We ran r2SCANh on chalcopyrite copper iron sulfide (geometry optimized with r2SCAN) and found that its calculated smallest direct gap is 1.47 eV. Experimentally, CuFeS2 (I-42d) has a smallest direct gap of 0.76 eV (film, spectroscopic ellipsometry).